C6H7NO3S (Pca21): theory against experiment

Volume
- measured: 10.55 Å³/atom (120 K, diffraction)
- calculated, r2SCAN+rVV10: 10.27 Å³/atom